First-principles data

compound; symmetry; case; functional; remark; result; experiment
LiKO; P4/nmm; -; TASK; doubtful; hole eff. mass (directional harmonic avg.) 2.418 m0; -
HfZrCo2As2; P-4m2; -; r2SCAN+rVV10; -; volume per atom 16 Å³ per atom; -
B3P2Bi; P3m1; -; PBEsol; -; "stiffness matrix element C33 310.0 GPa; stiffness matrix element C44 82.35 GPa; ν (Hill average) 0.209; polycrystalline longitudinal elastic wave velocity vl 6.531 km s⁻¹; vt (polycrystal) 3.963 km s⁻¹; Debye temperature from elastic constants 538.2 K"; -
SrMg3; Fm-3m; -; PBEsol; -; "density of states within about 0.2 eV of the Fermi energy 0.689 states/eV per atom; Fermi-surface average of vF 5.092 10⁵ m/s; direction-averaged ωp 4.400 eV; product of resistivity and electron mean free path, averaged over directions 16.09 10⁻¹⁶ Ω m²"; -
PtCs2F4Cl2; I4/mmm; -; WC; -; volume per atom 21 Å³ per atom; -
MgBe3O4; Cm; -; mBJ; -; electron effective mass 0.54 m0; -
Cd2Zn3Se4Te; Imm2; -; vdW-DF-C09; -; calculated band gap 0.6 eV; -
Mg3N2 (magnesium nitride); P6_3/mmc; biaxial ε∥ = +1%, (0001) plane; SCAN+rVV10; -; volume per atom 13 Å³ per atom; -
MoSnS4; Amm2; -; TASK; -; density of states within about 0.2 eV of the Fermi energy 0.248 states/eV per atom; -
CuPtHf4; P4/mmm; -; SevenNet-0 (machine-learned potential); -; volume per atom 19 Å³ per atom; -
GaZnPtRh; Pmmm; -; HSE06; doubtful; Fermi-surface average of vF 8.226 10⁵ m/s; -
Ni4LaSc; F-43m; -; HSE06; doubtful: it includes the strain energy of another functional's geometry; formation energy -0.3 eV atom⁻¹; -
Y2H2Te3Se; Pm; -; rVV10; -; volume per atom 28 Å³ per atom; -
Hg2AgBS4; I-4; -; mBJ; -; calculated Eg (direct) 1.209 eV; -
ordered In0.4Ga0.6P0.4As0.6; R3m; -; LDA; -; formation energy -0.3 eV atom⁻¹; -
Lu2Si2O7 (lutetium pyrosilicate); C2/m; biaxial ε∥ = +3%, (100) plane; PET-MAD-S 1.6 (machine-learned potential); -; "strain energy 14.58 meV per atom; average in-plane stress (σxx + σyy)/2 (tensile > 0) 6.180 GPa"; -
SiO2 (silica); Cc; -; r2SCAN; -; "lattice parameter a 5.051 angstrom; b 8.608 angstrom; length of lattice vector c 8.280 angstrom; ρ_calc 2.218 g/cm³; mean NN distance 1.608 angstrom; conventional unit cell angle β 91.97 °"; a = 18.54, b = 4.99, c = 23.83 Å (X-ray diffraction, on the paper's own axes), density 2.26 g/cm³ (low tridymite (monoclinic))
Al3AsSb2; P3m1; -; PBEsol on HSE06 bands+SOC; -; "one-third of the trace of the electron mobility tensor at 300 K 2710 cm2/V·s; in-plane (basal) electron mobility at 300 K 2938 cm2/V·s; mobility of electrons parallel to the c axis at T = 300 K 2253 cm2/V·s; isotropically averaged hole mobility (T = 300 K) 759.4 cm2/V·s; basal-plane μp at 300 K 1049 cm2/V·s; c-axis hole mobility at 300 K 180.0 cm2/V·s"; -
In3Cu2La; P6/mmm; -; HSE06; -; volume per atom 22 Å³ per atom; -
Au2BaO2; I4_1/amd; -; PBEsol; -; calculated Eg (direct) 1.436 eV; -
ZnCuTiMg; F-43m; -; WC; -; "density of states within about 0.2 eV of the Fermi energy 0.538 states/eV per atom; Fermi-surface average of vF 4.093 10⁵ m/s"; -
Cd2ZnSeTe2; I-4m2; +3.6% shear strain between [001] and [100]; LDA; -; wavenumber of the lowest-lying optical phonon at the Brillouin zone centre (negative if imaginary) 40.52 1/cm; -
SrNb2Cu2; I4/mmm; -; LDA; -; density of states within about 0.2 eV of the Fermi energy 1.000 states/eV per atom; -
SnAg2CoSe4; I-4; -; LDA; not the ground state; calculated band gap 0.0 eV; -
Y2Tl2TeS3; Cm; -; PBEsol; -; calculated band gap 1.3 eV; -
ordered SnSi0.25Ge0.75Se3; P1; -; rVV10; -; volume per atom 28 Å³ per atom; -
Hf5ZrC2; C2/m; -; HSE06; -; formation energy -0.5 eV atom⁻¹; -
H3SBr; R3m; +3% [1-100] uniaxial strain; PBEsol+D4; without LO-TO splitting; top zone-centre optical mode 2048 1/cm; -
AlCuSeTe; Cc; -; LDA; -; volume per atom 23 Å³ per atom; -
CdLi2I4; P-42m; -; PBEsol; -; Debye temperature from elastic constants 110.7 K; -
Sn2S3Se; P-1; -; r2SCAN+D3(BJ); -; "lattice parameter a 6.489 angstrom; b 7.398 angstrom; length of lattice vector c 7.399 angstrom; ρ_calc 4.723 g/cm³; mean NN distance 2.591 angstrom; mean interatomic distance between selenium and its 3 nearest neighbouring atoms 2.684 angstrom"; -
ordered AlP0.75As0.25; Amm2; -; SCAN0; -; calculated band gap 2.9 eV; -